| formula | space group | system | theory | remark | result | experiment |
|---|---|---|---|---|---|---|
| Co₅Ba₈Ge₇O₂₈ | P1 | neutral O monovacancy (VO), O-rich | r²SCAN+U | - | defect formation energy 2.41 eV | - |
| SnMnCo₂ | Fm-3m | (210) facet | r²SCAN | - | WF 4.22 eV | - |
| Bi₂AgTe₄ | R-3m | orbitals: Ag Bi Te | r²SCAN+rVV10 | - | theoretical band gap of the free-standing monolayer 0.00 eV | - |
| delafossite CuInO2 | R-3m | - | r²SCAN+rVV10 | - | total magnetic moment per atom 0.00 Bohr magnetons per atom | - |
| MgZr7TaAl2Pb4N4 | Pm | - | r²SCAN | - | formation energy -0.90 eV per atom | - |
| Ge | P-3m1 | - | a learned potential, on a structure that the potential relaxed and DFT didn't | - | volume after relaxation with a machine-learning interatomic potential instead of DFT 22.47 Å³/atom; MLIP formation energy (MLIP-relaxed structure, no DFT relaxation) 0.130 eV per atom; ML-potential decomposition energy (negative if stable, structure relaxed by the potential and not by DFT) 130 meV/atom | Ge (Fd-3m): volume = 22.64 Å³/atom (298 K, diffraction) |
| Zn₆La₁₂CsGe₅AsO₁₃ | P2₁/m | - | r²SCAN | - | bulk elastic modulus 82 GPa | - |
| α-GaLiO₂ | - | - | an optimally tuned hybrid (PBE-based) | - | short-range HFX fraction αSR (tuned) 27.2 %; mean-square spread of the Wannier orbital chosen for optimal tuning 1.17 Å² | - |
| ZnMg₂O₃ | P-3m1 | - | HSE | - | theoretical Eg (direct) 5.08 eV | - |
| Sc₄Zr₅C₆N₂HF | R3m | - | r²SCAN | - | ρ_calc 5.36 g/cm³; energy relative to the most stable decomposition products 29 meV/atom; cohesive energy Ec 6.83 eV per atom; DOS(EF) 0.10 per eV per atom | - |
| Ge3Si | P-4m2 | - | r²SCAN+rVV10 | - | V/N 21.9 Å³/atom | - |
| Sc₃₁As₁₀S₃₀ | P-1 | - | r²SCAN+rVV10 | - | V/N 20.8 Å³/atom | - |
| PrKSe₂ | R-3m | - | HSE | 4f levels left out | theoretical band gap Eg 2.64 eV | - |
| VRhGa2 | P4/nmm | (001) surface | the study of adsorption in HSE06 (starting from r²SCAN's structures) | - | H adsorption energy (HSE06) -0.38 eV | - |
| luzonite-type GaIn₃As₄ | P-43m | - | r²SCAN+rVV10 | - | total magnetic moment per atom 0.00 Bohr magnetons per atom | - |
| Be₂YB₁₃ | C2/m | - | r²SCAN | - | bulk elastic modulus 193 GPa | - |
| SnAl₂ZnAs₄ | I-4 | H interstitial (Hᵢ) | the study of a defect (r²SCAN+rVV10, against HSE06's band edges) | - | E_f(defect) at EF = (EV + EC)/2 for the most favorable chemical potentials 1.72 eV | - |
| Ba₄SbI₅ | Immm | - | HSEsol | - | total magnetic moment per atom 0.00 Bohr magnetons per atom | - |
| gamma-In₂Se₃ | - | - | the study of doping limits (r²SCAN+rVV10, against HSE06's band edges) | - | depth of the n-type pinning level below the bottom of the conduction band -0.24 eV; p-type dopability limit above the valence band edge 0.51 eV | - |
| SrTa2O6 | P-31m | (10-11) surface | r²SCAN | - | ionization energy 7.43 eV | - |
| Bi₄Lu₄Ba₇RbO₂₄ | P-43m | neutral O monovacancy (VO), O-rich | r²SCAN | - | defect formation energy 0.10 eV | - |
| Be₈Zn₃TlTe₁₂ | P1 | - | r²SCANh | - | formation energy -0.45 eV per atom | - |
| Ni2Cu4Sn5 | C2/c | - | r²SCAN | - | ρ_calc 8.60 g/cm³; energy relative to the most stable decomposition products 9 meV/atom; cohesive energy Ec 3.80 eV per atom; DOS(EF) 0.31 per eV per atom | - |
| Al₃SbTe₃ | Pmn2₁ | - | r²SCAN+rVV10 | - | ρ_calc 4.48 g/cm³; cohesive energy Ec 3.47 eV per atom | - |